r2SCAN meta-GGA run on FeOsSb3As (Pm, monoclinic) finished: calculated E_gap = 0.0 eV
optB88-vdW run on SnSi (Cmc2_1, orthorhombic) (remark: doubtful: the gap is so narrow that the bands may be crossed or inverted) finished: calculated E_gap = 0.1 eV
HSEsol run on θ-Al2O3 (C2/m, monoclinic) finished: calculated E_gap = 6.1 eV; vs experimental value: band gap = 7.4 eV (θ)
DFT (PBEsol) run on SnZnMgGeO6 (R3, rhombohedral) finished: calculated E_gap = 2.3 eV
HSE06@PBE run on GaInN2 (Cm, monoclinic), (010) surface, 8.4 Å slab finished: calculated E_gap = 1.7 eV; vs experimental value: In0.5Ga0.5N (alloy, wurtzite, P63mc): band gap = 1.75 eV (film, 295 K, optical absorption)
DFT (PBE) run on In2TeSe, (110)-cut slab, roughly 9 Å in thickness, a {100} face of the cubic parent, outermost indium substituted with manganese finished: calculated E_gap = 0.0 eV
r2SCAN meta-GGA run on Sr4Al2TaNbO12 (I4/mmm) finished: calculated E_gap = 1.1 eV
PBE+D3(BJ) run on LiMgAs (P4/nmm), (100) surface, 11.8 Å film finished: calculated E_gap = 0.0 eV
PBE+D3(BJ) run on Mo2SSe3 (P2_1/m, monoclinic), two-dimensional structure, N = 2 layers finished: calculated E_gap = 1.1 eV
HSEsol run on beta-SnF2 (P2_12_12_1, orthorhombic), (001) surface, 8.2 Å slab finished: calculated E_gap = 4.6 eV
revTPSS run on Co3Ru3TiTa (P4mm, tetragonal) finished: calculated E_gap = 0.0 eV
DFT (PBE) run on bct In, (101) surface, 16.2 Å slab finished: calculated E_gap = 0.0 eV; vs experimental value: bulk In (I4/mmm): band gap = 0 eV (a metal, no gap)
DFT (PBEsol) run on BiAs (C2/m, monoclinic), (100) surface, 10.8 Å slab finished: calculated E_gap = 0.0 eV
DFT-LDA run on Sb2SeTe2 (Pm, monoclinic), two-dimensional structure, N = 2 layers finished: calculated E_gap = 0.4 eV; vs experimental value: bulk Sb2SeTe2 (R-3m): band gap = 0.34 eV (296 K, optical transmission)
DFT (PBEsol) run on PtTiSi (Pnma, orthorhombic), (001) surface, 18.3 Å slab finished: calculated E_gap = 0.0 eV
revPBE+D3(BJ) run on β-Ge3N4 (P6_3/m, hexagonal), (0001) surface, 7.7 Å slab finished: calculated E_gap = 0.8 eV